Task: estimate the r2SCAN+rVV10 shifted to the HSE06 gap result for CsCu2AtCl2 (space group P21/m).
Answer: refractive index at 589 nm at 38° to the c axis 2.02, b-axis refractive index at 589 nm 2.06 and refractive index n at 17° from [100] (λ = 589 nm) 2.16

Task: estimate the r2SCAN+rVV10 result for Na4CP2O7·2H2O (space group P-4).
Answer: volume 11.1 Å3/atom
Experiment gives it a volume of 11.65 Å³/atom (diffraction).

Q: What does r2SCAN give for Mg8In2Bi (space group C2/m)?
A: The average QTAIM charge of Mg is 0.99 e, the average QTAIM charge of In is -2.64 e and the average QTAIM charge of Bi is -2.63 e.

Q: What does r2SCAN+rVV10 give for KBaVS4 (space group P21/m)?
A: The me* along b is 1.1 m_0, the me* at 8° from the ab-plane normal is 3.1 m_0 and the electron m* at 8° relative to the a axis is 4.1 m_0.

Q: What does r2SCAN give for LaIr2B2N (space group I4/mmm) (remark: metallic, and in good metals electrons carry most of the heat)?
A: The electronic thermal conductivity κe at 300 K estimated using the Wiedemann-Franz law is 42 W/(m·K), the B/G ratio is 2.39, the longitudinal acoustic velocity is 5.57 km/s, the shear sound velocity is 2.88 km/s, the Debye-averaged speed of sound is 3.23 km/s, the Debye temperature is 411 K and the minimum lattice contribution to the thermal conductivity is 1.2 W/(m·K).

Q: What does r2SCAN give for AgMn4Se8 (space group F-43m)?
A: The mean Bader basin volume V_Bader of Ag is 22.2 Å³, the mean Bader basin volume V_Bader of Mn is 10.8 Å³ and the mean Bader basin volume V_Bader of Se is 28.3 Å³.

Q: What does r2SCAN give for K2NiF4-type Sr2MnO4?
A: The average spin moment per Mn atom including induced moments is 2.95 Bohr magnetons.

Q: What does r2SCAN give for Pd6GaTe (space group P4/mmm)?
A: The modulus of rigidity is 43.1 GPa, the Young modulus is 119 GPa, the negative ratio of transverse to axial strain is 0.38, the mass density is 11.1 g/cm^3, the hydrostatic bulk modulus is 159 GPa and the universal anisotropy index A^U is 0.24.

Task: estimate the r2SCAN result for Ce4Rh4Si3 (space group C2/c).
Answer: formation energy from the elements -0.99 eV atom⁻¹

Task: estimate the r2SCAN+rVV10 result for KNa2AlP2 (space group Ibam).
Answer: volume 24.8 Å3/atom

Task: estimate the r2SCAN result for Rb2HfH6 (space group Ama2).
Answer: formation energy relative to the convex hull 0.0 meV per atom, crystal binding energy relative to isolated atoms 2.81 eV atom⁻¹, mass density 4.61 g/cm^3 and SOC-corrected formation energy -0.382 eV atom⁻¹

Q: What does r2SCAN give for TiVRu2 (space group Fm-3m)?
A: The mean Bader basin volume V_Bader of Ti is 8.8 Å³, the mean Bader basin volume V_Bader of V is 9.7 Å³ and the mean Bader basin volume V_Bader of Ru is 18.5 Å³.

Q: What does r2SCAN give for Th2Ni2Te (space group C2/m)?
A: The average interband dielectric loss factor ε″ over the 800–2500 nm band is 29.

Q: What does r2SCAN give for Y2ScAlC (space group P4/mmm)?
A: The real part of the relative permittivity at 633 nm is 12 and the imaginary relative permittivity (2nk) at 633 nm is 19.

Task: estimate the r2SCAN result for La2CuAu2 (space group C2/m).
Answer: Vzz at the Cu nucleus 6.40 ×10²¹ V/m², electric field gradient asymmetry η at the copper nucleus 0.32, magnitude of the Cu quadrupole coupling constant 34.1 MHz and highest nuclear quadrupole resonance frequency of copper 17.3 MHz

Task: estimate the r2SCAN result for Na2YPuO4 (space group P2/m).
Answer: me* along b 6.9 m_0 and effective mass of electrons along the crystallographic c axis 8.7 m_0